PET-OMat-S (machine-learned potential) gives In₃P₂Sb [#44] (remark: without LO-TO splitting) a maximum zone-center phonon frequency (no LO-TO splitting) of 300 cm^-1. As measured, In3P2Sb (alloy, F-43m) has a highest zone-centre phonon of 295 cm⁻¹ (film, room-temperature Raman scattering).
MACE-MPA-0 (machine-learned potential) gives a two-dimensional (2D) nanosheet of SnSSe (remark: without LO-TO splitting) a maximum zone-center phonon frequency (no LO-TO splitting) of 295 cm^-1.